DFT results

formula	space group	system	expt.	theory	remark	result
Cu$_2$NiSn	Fm-3m	-	Cu2NiSn (alloy, Fm-3m): formation enthalpy = -56.39 kJ/mol (298 K, tin solution drop calorimetry)	OFR2	-	E$_f$ 0.06 eV atom⁻¹
Bi$_2$MnTe$_4$	R-3m	-	volume = 31.69 Å³/atom (diffraction)	revPBE+D3	D3 may have made this false	atomic volume 29.7 Å3/atom
nichromite (NiCr$_2$O$_4$)	-	-	a = 8.3 Å (spinel)	vdW-DF2	-	a 8.502 Å
SrCu$_2$O$_2$	I4$_1$/amd	-	optical gap = 3.34 eV (at an unstated temperature, by spectroscopic ellipsometry, on a polycrystal)	r2SCANh	-	calculated minimum vertical gap between the valence and conduction bands 2.91 eV
SrIn$_2$As$_2$	P6$_3$/mmc	-	-	RPBE	-	C$_{33}$ 75.7 GPa; C$_{44}$ 24.6 GPa; C$_{66}$ 27.9 GPa
t-ZrO$_2$	-	-	ZrO2 (phase not stated): cohesive energy = 7.573 eV per atom (heats of formation)	DFT (r2SCAN)	-	crystal cohesive energy 7.51 eV atom⁻¹
Ta$_4$AlC$_3$ MAX phase	-	-	-	revTPSS	the same as without the splitting, since it is a metal in revTPSS	highest zone-centre mode frequency (LO/TO splitting included) 691 cm^-1
infinite-layer LaNiO$_2$	-	-	-	optB88-vdW	-	atomic volume 13.2 Å3/atom
LiBH4	Pnma	-	-	r2SCAN0	-	calculated band-gap energy 9.44 eV
greenockite (CdS)	-	-	zone-centre LO phonon = 37.7 meV (wurtzite, 4 K)	DFT (PBEsol)	the highest of several in any direction	Γ-point LO phonon wavenumber 291 cm^-1
half-Heusler NbFeSb	-	-	-	HSE06+D3	-	magnetization M 0.00 Bohr magnetons per atom
La$_3$LuSe$_6$	Pnnm	-	a = 14.62, b = 17.574, c = 4.154 Å (193 K, diffraction, on the paper's own axes)	DFT (PBEsol)	-	a 14.534 Å; lattice parameter b 17.471 Å; cell length c 4.133 Å
BiCdO$_2$Cl	P2$_1$/m	using the r2SCAN-rVV10 relaxed structure	-	hybrid DFT (HSE06)	-	calculated minimum vertical gap between the valence and conduction bands 4.29 eV
Au$_2$HfAl	Fm-3m	-	a = 6.55 Å (Cu2AlMn type, from two-phase alloy of this nominal composition, X-ray powder diffraction)	DFT (r2SCAN)	-	a 6.573 Å
FeV$_2$O$_4$	Fd-3m	-	saturation moment per atom = 0.279 μB (spinel)	DFT (PBE)	-	magnetization M 0.00 Bohr magnetons per atom
CaMg$_2$Bi$_2$	P-3m1	-	-	hybrid DFT (HSE06)	-	calculated band-gap energy 1.06 eV
CeNiC2	Amm2	-	-	DFT (r2SCAN)	-	C$_{33}$ 251 GPa; C$_{44}$ 116 GPa; C$_{66}$ 74.0 GPa
iridarsenite (IrAs$_2$)	P2$_1$/c	-	-	vdW-DF-cx	-	E$_f$ -0.47 eV atom⁻¹
A15 Nb$_3$Sn	Pm-3n	-	a = 5.29 Å (A15, annealed at 1200 C)	DFT (PBEsol)	-	a 5.259 Å
tetragonal BiOCl	P4/nmm	-	-	vdW-DF2	without LO-TO splitting	ω$_{max}$(Γ) 437 cm^-1
NaSmP$_2$S$_6$	P2$_1$/c	geometry optimized with r2SCAN	-	B3LYP	4f levels left out	calculated band-gap energy 4.19 eV
α′-Ga$_2$S$_3$	Cc	-	formation enthalpy = -122.8 kcal/mol (298 K)	MS2	-	E$_f$ -0.72 eV atom⁻¹
Zr$_3$Al	Pm-3m	-	-	RPBE	-	magnetization M 0.00 Bohr magnetons per atom
spinel ZnGa2O4	Fd-3m	-	-	r2SCAN+D4	-	C$_{33}$ 276 GPa; C$_{44}$ 120 GPa; C$_{66}$ 120 GPa
zincblende HgSe	F-43m	-	shear modulus = 14.8 GPa (isotropic average of measured elastic constants), C11 = 59.5 GPa (single crystal, 298 K), C12 = 43.07 GPa (300 K, 10 MHz ultrasonic pulse-echo)	DFT (r2SCAN)	-	rigidity modulus μ of the isotropic aggregate 13.7 GPa; E$_{iso}$ 37.7 GPa; C$_{11}$ 59.7 GPa; C$_{12}$ 45.5 GPa; C$_{13}$ 45.5 GPa; C$_{33}$ 59.7 GPa
rhombohedral Sb2Te3	R-3m	-	a = 4.264, c = 30.424 Å	RPBE	it relaxed far from the starting structure	a 4.369 Å; cell length c 39.005 Å
delafossite CuInO$_2$	R-3m	-	highest zone-centre phonon = 678 cm⁻¹ (3-layer polytype, powder, Raman)	r2SCAN0	without LO-TO splitting	ω$_{max}$(Γ) 700 cm^-1
Cs$_2$NaBiCl$_6$	Fm-3m	-	-	revPBE	-	E$_f$ -1.60 eV atom⁻¹
Cs$_2$Cd$_3$Te$_4$	Ibam	-	a = 6.667, b = 13.01, c = 15.39 Å (diffraction, on the paper's own axes)	revPBE+D3	-	a 6.712 Å; lattice parameter b 13.008 Å; cell length c 15.523 Å
Rb$_2$CuCl$_4$	Cmce	-	volume = 28.70 Å³/atom (diffraction)	rVV10	-	atomic volume 28.1 Å3/atom
CaFeSi$_2$O$_6$	C2/c	-	formation enthalpy = -2838.8 kJ/mol, or -2.9422 eV/atom (hedenbergite, 298 K)	revTPSS	-	E$_f$ -2.55 eV atom⁻¹
natalyite (NaVSi$_2$O$_6$)	-	-	-	revPBE	-	C$_{33}$ 245 GPa; C$_{44}$ 59.6 GPa; C$_{66}$ 83.2 GPa